First-principles data

MgSe2Zn (P6_3mc), biaxial ε∥ = +3.6%, (0001) plane; PBE+D3; average volume per atom: 25.3 A^3/atom
CsCl-type CsI; PW91; average volume per atom: 50.4 A^3/atom; vs measured: volume 47.62 Å³/atom (diffraction)